{"formula": "In3Ga2BP6", "sg": "P3m1", "case": "on the lattice of In3Ga2BAs6", "xc": "SG4", "calculated E_gap [eV]": 0.00}
{"formula": "intermetallic Ca3Cu4In2", "sg": "C2/m", "xc": "PET-OMAD-S (machine-learned potential)", "bulk modulus B [GPa]": 54}
{"formula": "TiMoSe4 (titanium molybdenum selenide)", "sg": "Cmm2", "xc": "vdW-DF-cx", "remark": "doubtful: it includes the strain energy of another functional's geometry", "formation energy [eV per atom]": -0.83}
{"formula": "Ga", "sg": "Im-3m", "xc": "HSE03", "calculated E_gap [eV]": 0.00, "measured": "Ga (Cmce): band gap 0 eV (a metal, no gap)"}
{"formula": "intermetallic PtAgCuAl", "sg": "Pmmm", "case": "+0.75% shear strain between [010] and [100]", "xc": "rev-vdW-DF2", "calculated E_gap [eV]": 0.00}
{"formula": "Mg2CdZnTe4", "sg": "Cm", "xc": "rVV10", "electron effective mass m* [m0]": 0.10}
{"formula": "intermetallic NbNi2CoAl2", "sg": "Pmma", "xc": "HSE06", "cell volume per atom [Å³ per atom]": 12.3}
{"formula": "BaCu2O2 (barium copper oxide)", "sg": "I4_1/amd", "case": "+3% biaxial strain in the (110) plane, other dimensions held", "xc": "rigid-ion Morse (force field)", "remark": "doubtful: it relaxed to a cell whose proportions differ from the given one's by over 8%", "total energy per atom referenced to zero strain [meV/atom]": 11.22, "average of the two in-plane principal stresses (tension taken as positive) [GPa]": 3.405}
{"formula": "intermetallic Pd5Cu3", "sg": "C2/m", "xc": "r2SCAN+D3(BJ)-ATM", "formation energy [eV per atom]": 0.00}
{"formula": "Cr4IrCoSi2 (chromium iridium cobalt silicide)", "sg": "P-4m2", "xc": "r²SCAN", "remark": "doubtful", "magnetization M [μB per atom]": 1.00}
{"formula": "H2Ca2O3", "sg": "P-3m1", "xc": "HSE06", "calculated direct band gap [eV]": 5.663, "median energy of optical excitations [eV]": 11.72}
{"formula": "Ti2CoCuAl4", "sg": "R-3m", "case": "+1% biaxial strain in the (11-20) plane", "xc": "SevenNet-l3i5 (machine-learned potential)", "cell volume per atom [Å³ per atom]": 14.1}
{"formula": "brannerite-type ZnV2O6", "xc": "vdW-DF-C09", "calculated E_gap [eV]": 2.25, "measured": "band gap 2.09 eV (powder, diffuse reflectance)"}
{"formula": "BaAgBr6", "sg": "R-3m", "xc": "r²SCAN", "DOS within ~0.2 eV of EF [states/eV per atom]": 0.350}
{"formula": "intermetallic TiCoNi2", "sg": "P4/mmm", "case": "-1% biaxial strain in the (001) plane", "xc": "PBEsol", "DOS within ~0.2 eV of EF [states/eV per atom]": 0.742, "mean Fermi velocity ⟨vF⟩ [10⁵ m/s]": 2.149, "degree of spin polarisation around EF [%]": -53.90, "maximum atom-resolved spin moment [Bohr magnetons]": 0.495, "magnetocrystalline anisotropy energy E_MCA (positive favors an easy axis) [meV/atom]": 0.003, "E_MCA/V (easy axis positive) [MJ/m³]": 0.043}
{"formula": "In3B3N4As2", "sg": "Amm2", "case": "on the lattice of Ga3B3N4As2", "xc": "r2SCAN+D3(BJ)", "avg. NN distance rNN [Å]": 1.635, "average In-site bond length (first coordination sphere) [Å]": 1.924}
{"formula": "Nb2MoAl", "sg": "P42/mmc", "xc": "LDA", "calculated E_gap [eV]": 0.00}
{"formula": "Li3CrO8 (lithium chromium oxide)", "sg": "I-42m", "xc": "PBEsol", "formation energy [eV per atom]": -1.22}
{"formula": "Pt6Ni5Si (platinum nickel silicide)", "sg": "Cmmm", "xc": "HISS", "calculated E_gap [eV]": 0.00}
{"formula": "InTaF6", "sg": "R-3", "xc": "DD-r2SCANH", "calculated direct band gap [eV]": 6.568}
{"formula": "NiPtGe4 (nickel platinum germanide)", "sg": "P2_12_12", "xc": "PBEsol", "DOS within ~0.4 eV of EF [states/eV per atom]": 0.374, "Voigt–Reuss–Hill shear modulus [GPa]": 53.74, "Young's modulus (Voigt–Reuss–Hill average) [GPa]": 141.2, "Voigt-Reuss-Hill Poisson ratio ν_VRH": 0.314, "longitudinal wave speed cL in a polycrystal [km s⁻¹]": 4.635, "S-wave velocity of the polycrystalline material [km s⁻¹]": 2.415}
{"formula": "C5H5N3Te", "sg": "P-1", "xc": "HSE06+D3", "calculated direct band gap [eV]": 2.094, "directionally averaged hole effective mass (harmonic mean) [m0]": 1.860}
{"formula": "FeSi-type CrGe", "case": "-1.5% uniaxial strain along [111]", "xc": "N12", "magnetization M [μB per atom]": 0.33}
{"formula": "Mg3RuPd2InPb2", "sg": "Amm2", "case": "on the lattice of Mg3RuPd2InGe2", "xc": "PBEsol", "Voigt–Reuss–Hill shear modulus [GPa]": 45.85, "Young's modulus (Voigt–Reuss–Hill average) [GPa]": 126.0, "Voigt-Reuss-Hill Poisson ratio ν_VRH": 0.374, "longitudinal wave speed cL in a polycrystal [km s⁻¹]": 4.731, "S-wave velocity of the polycrystalline material [km s⁻¹]": 2.122, "Debye temperature ΘD from the average sound velocity [K]": 279.4}